## La2Au3Cu (Pmm2)
GGA-PBEsol results
density of states within about 0.2 eV of the Fermi level: 0.713 states/eV per atom
shear modulus (Hill average): 18.99 GPa
Young's modulus (Hill average): 53.10 GPa
Drude plasma energy (mean over directions): 4.691 eV
resistivity times mean free path, ρλ (mean over directions): 12.73 10⁻¹⁶ Ω m²
Poisson's ratio (Hill average): 0.398

## fluorite-type AuIn2, +0.75% uniaxial strain along [110]
optB88-vdW results
density of states within about 0.2 eV of the Fermi level: 0.350 states/eV per atom
mean Fermi velocity: 11.94 10⁵ m/s
energy relative to the unstrained cell: 0.212 meV/atom
uniaxial stress, positive in tension: 0.359 GPa

## CaPbMo2O8 (I-4)
LDA results
hole mass (harmonic mean over directions): 1.684 m_e
energy of mixing from CaMoO4 and PbMoO4 in the I41/a structure: 12.10 meV/atom

## PbGe2Si5 (R3m)
optPBE-vdW results
volume: 23.7 Å³ per atom

## tetradymite-type Sb2SeTe2, at 1 GPa
r2SCAN+D3(BJ) results
remark: without LO-TO splitting
top optical phonon: 187 cm⁻¹
measured: Sb2SeTe2 (rhombohedral tetradymite-type, R-3m) at ambient pressure: highest zone-centre phonon = 168 cm⁻¹ (300 K, polarised micro-Raman)

## Mn2OsSn (F-43m), on the lattice of Mn2FeSn
HSE06 results
theoretical band gap: 0.00 eV

## SrFe2F6 (P-31m)
r²SCAN results
remark: doubtful: the result may have an error that comes from the set-up or the analysis
lowest optical phonon at the zone centre (negative if imaginary): -939.0 cm⁻¹

## KTlCu4Nb2S8 (Pm), +1% biaxial strain in the (100) plane
r²SCAN results
longest distance from Nb to its first shell of neighbours: 2.333 Å
strain normal to the (100) plane: -0.340 %

## Mg3ZnO2S2 (C2)
LDA results
volume: 15.8 Å³ per atom

## Ba4YLu3O10 (C2)
B3LYP+SOC results
energy of mixing from Ba2Lu2O5 and Ba2Y2O5 in the Ima2 structure: -3.368 meV/atom

## ScAgS2 (P3m1)
r²SCAN results
mean electron mass: 0.92 electron masses

## Mg3InN (Pm-3m)
OFR2 results
density of states within about 0.2 eV of the Fermi level: 0.293 states/eV per atom

## Sr2AsBr (R-3m), +3.6% biaxial strain in the (0001) plane, other dimensions held
r²SCAN results
lowest optical phonon at the zone centre (negative if imaginary): 48.96 cm⁻¹
mean electronic relative permittivity: 4.936
long-wavelength refractive index (mean over directions): 2.222

## SnSe (P3m1)
rVV10 results
remark: doubtful: it relaxed to a cell whose proportions differ from the given one's by over 8%; without LO-TO splitting
top optical phonon: 164 cm⁻¹

## Hf2PtS5Se (P3m1), +1% uniaxial strain along [1-100]
HSE06+D3(BJ) results
remark: without LO-TO splitting
top optical phonon: 356 cm⁻¹

## InGaP2 (R3m)
PET-MAD-S 1.6 (machine-learned potential) results
volume: 23.0 Å³ per atom

## LaCoAl4Ge2 (R-3m)
optPBE-vdW results
energy of formation: -0.49 eV per atom

## Mg2KInS4 (I-42m)
r²SCAN results
density: 2.726 g/cm³
mean distance to the nearest neighbour: 2.537 Å
lattice constant a: 6.531 Å
lattice constant c: 9.447 Å
mean distance from the K site to its 4 nearest neighbours: 3.014 Å

## CuAlS2 (P-4m2)
PET-OMAD-S (machine-learned potential) results
elastic constant C44: 44.86 GPa
Poisson's ratio (Hill average): 0.335
longitudinal speed of sound in a polycrystal: 6.096 km/s
transverse speed of sound in a polycrystal: 3.039 km/s
elastic Debye temperature: 387.2 K

## InGa3Al2P6 (Cm)
r²SCAN results
energy of formation: -0.56 eV per atom

## NbRe3 (P42/mmc)
r²SCAN results
volume: 15.5 Å³ per atom

## LaO2 (I4_1/amd)
AM05 results
theoretical band gap: 0.00 eV

## CsRbK2Cl4 (P2/m)
PET-OMat-S+D3(BJ) (machine-learned potential) results
lowest optical phonon at the zone centre (negative if imaginary): 38.64 cm⁻¹

## 1T-HfS2 (P-3m1), +1% biaxial strain in the (0001) plane
r2SCAN+D3(BJ) results
remark: without LO-TO splitting
top optical phonon: 333 cm⁻¹
measured: unstrained HfS2 (1T, P-3m1): highest zone-centre phonon = 340.2 cm⁻¹ (300 K, Raman scattering)

## TaMo5 (Cmmm), -1% biaxial strain in the (001) plane
GGA-PBEsol results
remark: without LO-TO splitting
top optical phonon: 276 cm⁻¹

## ordered InSe0.5S0.5 (P2/m)
HSE06 results
theoretical smallest direct gap: 2.313 eV

## SrHg2In2 (I4/mmm)
rev-vdW-DF2 results
lowest optical phonon at the zone centre (negative if imaginary): 22.48 cm⁻¹

## Ag2Cd2I5Cl (Cm)
GGA-PBEsol results
density: 5.415 g/cm³
mean distance to the nearest neighbour: 2.719 Å
lattice constant a: 18.20 Å
lattice constant b: 4.321 Å
lattice constant c: 8.934 Å
β of the conventional cell: 104.2 °

## Na2TlPBr6 (R-3)
GGA-PBEsol results
hole mass (harmonic mean over directions): 0.326 m_e
shear modulus (Hill average): 7.39 GPa
Young's modulus (Hill average): 18.79 GPa
elastic constant C11: 28.64 GPa
elastic constant C12: 11.14 GPa

## TiGa2Al3 (P-4m2)
GGA-PBEsol results
lowest optical phonon at the zone centre (negative if imaginary): 91.48 cm⁻¹

## Na2TaBiO6 (R3)
SevenNet-l3i5+D3(BJ) (machine-learned potential) results
remark: without LO-TO splitting
top optical phonon: 808 cm⁻¹

## CuAg (P-6m2)
LDA results
volume: 13.7 Å³ per atom